Computed values

PBE0@PBE run on CaBe3O4 (Amm2, orthorhombic) finished: computed E_gap = 6.20 eV
GGA-PBE run on ScYO3 (P63/mmc, hexagonal), biaxial ε∥ = +3%, (0001) plane finished: CBM effective mass = 0.99 m_0
EAM (force field) run on Fe2Co3Ni3 (P4mm) finished: compression modulus = 160 GPa
PET-OMat-S (machine-learned potential) run on MgSe (R3m, rhombohedral) finished: formation enthalpy = -1.25 eV/atom [observed: MgSe (rocksalt, Fm-3m): formation enthalpy = -272.3 kJ/mol, or -1.411 eV/atom (298 K)]
bond-order (force field) run on wurtzite CdTe (P63mc, hexagonal), biaxial ε∥ = +1%, (11-20) plane finished: strain energy Es = 1.334 meV per atom, average in-plane normal stress (+ tensile, − compressive) = 0.625 GPa
Buckingham (force field) run on TiO2-II finished: cell volume per atom = 10.0 A^3/atom [observed: TiO2 (P42/mnm): volume = 10.38 Å³/atom (diffraction)]
PET-OMat-S (machine-learned potential) run on Al6ZnSiN8 (Pm, monoclinic), biaxial ε∥ = -1.5%, (010) plane finished: strain energy Es = 5.513 meV per atom, average in-plane normal stress (+ tensile, − compressive) = -5.625 GPa
MACE-MPA-0 (machine-learned potential) run on AlGa2InO6 (Cm, monoclinic) finished: cell volume per atom = 11.6 A^3/atom
PET-OMat-S (machine-learned potential) run on Fe2Hf (Fd-3m, cubic) finished: G_Hill = 66.10 GPa, VRH Young's modulus = 166.2 GPa, elastic tensor component C11 = 187.2 GPa, elastic tensor component C12 = 77.48 GPa, elastic tensor component C44 = 74.87 GPa, Poisson's ratio (Voigt–Reuss–Hill average) = 0.257
LDA run on ZnGeN2 (P-6m2, hexagonal) finished: N(E) within ~0.2 eV of EF = 0.386 states/eV per atom, mean magnitude of the group velocity on the Fermi surface = 3.290 10⁵ m/s
r2SCAN+rVV10 run on VOCl (Pmmn, orthorhombic), (001) biaxial strain, ε∥ = +2.25%, ε⊥ = 0 finished: highest spin magnetic moment among all atomic sites = 1.543 μ_B, strain energy Es = 10.71 meV per atom, average in-plane normal stress (+ tensile, − compressive) = 4.503 GPa [observed: unstrained VOCl (Pmmn): ordered moment = 1.3 μB (for V, 2 K, neutron powder diffraction)]
GGA-PBEsol run on Ir4Mn3Al (Im-3m) finished: formation enthalpy = -0.28 eV/atom
PET-OMat-S (machine-learned potential) run on GeY2Te4 (I-4m2, tetragonal) finished: cell volume per atom = 32.8 A^3/atom
GGA-PBEsol run on Hf2Ba2Se3Te3 (P-6m2, hexagonal) finished: cell volume per atom = 31.1 A^3/atom
MACE-MPA-0 (machine-learned potential) run on Pb2ScBiO6 (P4/mmm) finished: cell volume per atom = 14.9 A^3/atom
revPBE run on CdSnSSe (Pmm2, orthorhombic) finished: wavenumber of the lowest-lying optical phonon at the Brillouin zone centre (negative if imaginary) = 39.49 cm⁻¹